First-principles data

ordered Mg0.5Hg0.5Te0.25Se0.75 in Pm; r2SCAN; electron effective mass: 0.11 electron masses
Cd2HgSSe2 in P3m1; Stillinger-Weber (force field) (remark: without LO-TO splitting); highest zone-center phonon: 354 cm⁻¹
Cu2BSe3 in Cmc21, (100) face, slab thickness = 5.5 Å; PET-OMAD-S (machine-learned potential); surface energy: 0.41 J/m²
Mg2PN3 in Cmc21, Ag_Mg defect, 1 out of 16; TM; net spin moment of the cell: 0.999 μB; largest spin moment on one atom: 0.240 μB
ordered InAs0.25Sb0.75 in Pm, Sb_i^{×} defect, 32-site supercell, all Δμ = 0 relative to the elemental phases; PET-OMat-S (machine-learned potential); formation energy: 1.89 eV
Cs2CaI4 in I4/mmm; r2SCAN+D3(BJ); volume: 50.4 Å³ per atom
Ca4Ag2InGa in R-3m; r2SCAN+SOC (remark: doubtful: it includes the strain energy of another functional's geometry); formation energy: -0.40 eV per atom
Hf4AlC2Te in P-6m2, (11-20) face, slab thickness = 8.4 Å; v2-sregTM; theoretical band gap: 0.00 eV
MgSnGe2O6 in C2/c, (001) surface, 10.7 Å film; LDA; ionization energy: 6.25 eV
InTe in C2/m, V_In^{×} defect (site 1 of 3), 36-atom supercell; HSE06+D3(BJ); theoretical widest gap near the Fermi level: 0.831 eV; largest spin moment on one atom: 0.277 μB; vs expt.: undoped InTe (tetragonal TlSe-type, I4/mcm): band gap = 0.4 eV (77 K, scanning tunnelling spectroscopy)
ScTi2Zn6 in P6/mmm; PET-MAD-S 1.6 (machine-learned potential); formation energy: -0.30 eV per atom
corundum-type V2O3 in R-3c, (10-11) face, slab thickness = 6.0 Å; HISS; theoretical band gap: 2.19 eV; vs expt.: bulk V2O3 (monoclinic, C2/c): optical gap = 0.66 eV (low-temperature insulating phase)